Simulation summary

With DFT (PBE), we obtain for MnNiSb2 (space group No. 164) (remark: not the ground state) a net magnetization of 0.72 Bohr magnetons per atom.
Calculations on CuGaO2 (space group No. 36) (under biaxial strain of +0.5% in the (001) plane) with rev-vdW-DF2 yield an E_strain of 0.311 meV atom⁻¹ and an average of the two in-plane principal stresses (tension taken as positive) of 1.007 GPa.
Calculations on In4GaAlP6 (space group Cm) (-1.5% uniaxial strain along [100]) with PET-MAD-S 1.6 (machine-learned potential) yield an E_strain of 1.149 meV atom⁻¹ and a uniaxial stress σ (positive in tension) of -1.012 GPa.
Calculations on WMo3Se8 (space group No. 187) ([1-100] axis strained by +1%, remaining dimensions unchanged) with PBE+D3(BJ) yield an avg. NN distance rNN of 2.530 Å, a distance from tungsten to the closest atom in its first coordination shell of 2.535 Å and a d_max from W to its first coordination shell of 2.541 Å.
Calculations on CoCu3 (space group No. 47) with DFT (PBEsol) yield an electronic density of states near the Fermi level (within about 0.2 eV) of 0.847 states/eV per atom, an average vF of 3.057 10⁵ m/s, a spin polarization near EF of -62.57 % and a max. atomic spin moment ms of 1.448 Bohr magnetons.
Calculations on Zr4MoN5 (space group No. 166) with MACE-MPA-0 (machine-learned potential) yield a mean atomic volume of 11.9 Å³/atom.
Experimentally, unstrained SiC (4H, P63mc) has a = 3.07, c = 10.1 Å (300 K). Experimentally, unstrained SiC (mixed 4H and 6H, P63mc) has a density of 3.21 g/cm³ (ceramic, sintered with 1.5 wt% C added, about 0.6 wt% O in powder). Calculations on 4H-SiC (uniaxially strained by +1% along [11-20]) with DFT (PBEsol) yield a lattice parameter a of 3.086 Å, a cell parameter along the c axis of 10.09 Å, a density ρ of 3.183 g/cm^3, an avg. NN distance rNN of 1.889 Å, a distance from silicon to the closest atom in its first coordination shell of 1.888 Å and a d_max from Si to its first coordination shell of 1.899 Å.
Calculations on Li2NbOsO6 (space group No. 146) with DFT (r2SCAN) yield a calculated band gap of 0.21 eV.
In experiments on HfO2 (phase not stated), the formation enthalpy is -271.5 kcal/mol (298 K). With DFT (PBE), we obtain for t-HfO2 a formation enthalpy of -3.58 eV atom⁻¹.
Calculations on ZnPbO2 (space group No. 99) with RPBE yield a calculated smallest direct gap of 2.010 eV.
Calculations on Ga2Al2PAs3 (space group P-4m2) with DFT (PBEsol) yield a mean atomic volume of 22.1 Å³/atom.
With PBE+D3(BJ), we obtain for Sn4S3Se5 (space group No. 8) (ε_biax = +2% in the (100) plane, all other strains zero) (remark: doubtful) a hole conductivity effective mass (directional harmonic mean) of 0.811 m₀.
Calculations on BaPbZr2O6 (space group Pmm2) with DFT (PBEsol) yield a formation enthalpy of -2.94 eV atom⁻¹.
With DFT (PBE), we obtain for ScAlGa2N4 (space group No. 160) (under biaxial strain of -0.8% in the (0001) plane) a mean atomic volume of 9.8 Å³/atom.
Calculations on GeSi3O8 (space group No. 71) with DFT (PBEsol) yield a lattice parameter a of 5.459 Å, a cell parameter along the b axis of 5.982 Å, a cell parameter along the c axis of 6.030 Å, a density ρ of 4.805 g/cm^3, an avg. NN distance rNN of 1.776 Å and a distance from silicon to the closest atom in its first coordination shell of 1.760 Å.
In experiments on Zr3GeO8 (I-42m), the volume is 10.91 Å³/atom (diffraction). Calculations on Zr3GeO8 (space group No. 71) with PET-MAD-S 1.6 (machine-learned potential) yield a mean atomic volume of 11.9 Å³/atom.
Experiment gives Cd2As2O7 (C2/m) a = 6.945, b = 9.037, c = 4.853 Å (X-ray diffraction, on the paper's own axes). With DFT (PBE), we obtain for thortveitite-type Cd2As2O7 (space group No. 12) (under biaxial strain of +1.5% in the (001) plane) a lattice parameter a of 7.224 Å, a cell parameter along the b axis of 9.385 Å, a cell parameter along the c axis of 4.878 Å, a density ρ of 5.010 g/cm^3, an avg. NN distance rNN of 1.818 Å and a distance from oxygen to the closest atom in its first coordination shell of 1.707 Å.
With revTPSS, we obtain for Nb2Ru3 (space group No. 166) (lattice fixed to that of Mo2Ru3) an electronic density of states near the Fermi level (within about 0.2 eV) of 1.044 states/eV per atom.
Calculations on MgCu3O4 (space group No. 8) with DFT (PBE) yield a density ρ of 4.893 g/cm^3, an avg. NN distance rNN of 1.954 Å, a lattice parameter a of 11.92 Å, a cell parameter along the b axis of 3.231 Å, a cell parameter along the c axis of 5.530 Å and a conventional unit cell angle β of 117.2 deg.
With DFT (PBEsol), we obtain for a 2D sheet of In2TeSe (in-plane uniaxial ε = +1%, ⊥ shortest lattice translation) (remark: doubtful) an electron affinity χ of 4.22 eV.
Measurements on ZrO2 (phase not stated) find a density of 6.1 g/cm³ (structural zirconia ceramic). Calculations on orthorhombic-II ZrO2 with DFT (PBE) yield a density ρ of 6.603 g/cm^3, an avg. NN distance rNN of 2.164 Å, a lattice parameter a of 5.603 Å, a cell parameter along the b axis of 3.376 Å, a cell parameter along the c axis of 6.553 Å and a min. NN distance for Zr of 2.162 Å.
With DFT (PBE), we obtain for HfNbN2 (space group C2/m) (+2.4% uniaxial strain along [100]) a d_max from Hf to its first coordination shell of 2.293 Å and an average Poisson strain of -0.622 %.
Calculations on In3P2As (space group No. 20) with PBEsol+D3 yield an arithmetic mean of the Voigt and Reuss shear moduli of 29.08 GPa, a VRH Young's modulus of 75.78 GPa, a highest zone-center phonon frequency of the computed cell of 330.0 cm⁻¹, an energy difference ΔE with respect to the C222 ordered configuration of -1.277 meV atom⁻¹, a Poisson's ratio (Hill) of 0.303 and a Vickers hardness predicted by an empirical model of 4.392 GPa.
Calculations on AlBNP (space group P3m1) with GW (G₀W₀@PBE) (remark: doubtful: the step to a band edge, which was taken from another method's bands, may not hold here) yield a calculated band gap of 2.22 eV.
With DFT (LDA), we obtain for MnNi2Si (space group P42/mmc) (remark: not the ground state) a spin polarization near EF of -30.66 % and a max. atomic spin moment ms of 3.168 Bohr magnetons.
Calculations on Ni2Si (space group Fm-3m) with PET-OMat-S (machine-learned potential) yield a minimum optical phonon frequency ω_min at the Γ point (imaginary modes negative) of 243.3 cm⁻¹.
Calculations on MoRe6Co (space group P-6m2) (+2% biaxial strain in the (11-20) plane) with MACE-MPA-0 (machine-learned potential) yield a mean atomic volume of 14.9 Å³/atom.
Calculations on Zr2CN (space group No. 123) ([100] axis strained by +2.25%, remaining dimensions unchanged) with PET-MAD-S 1.6 (machine-learned potential) (remark: without LO-TO splitting) yield a highest phonon wavenumber at q = 0 (without LO–TO splitting) of 480 cm⁻¹.
With DFT (PBEsol), we obtain for TiHfSi (space group No. 194) a minimum optical phonon frequency ω_min at the Γ point (imaginary modes negative) of 110.5 cm⁻¹.
Calculations on Ni2OS (space group No. 187) (at 10 gigapascals) with DFT (PBEsol) (remark: doubtful) yield an average vF of 2.526 10⁵ m/s.
With DFT (LDA), we obtain for Zn3S2Te (space group P3m1) (+1% biaxial strain in the (0001) plane) a mean atomic volume of 21.6 Å³/atom.
Experimentally, FePd3 (Pm-3m) has a saturation moment per atom of 1.1 μB (Cu3Au type, atomically ordered, low temperature). With DFT (PBE), we obtain for L12 FePd3 a net magnetization of 1.09 Bohr magnetons per atom.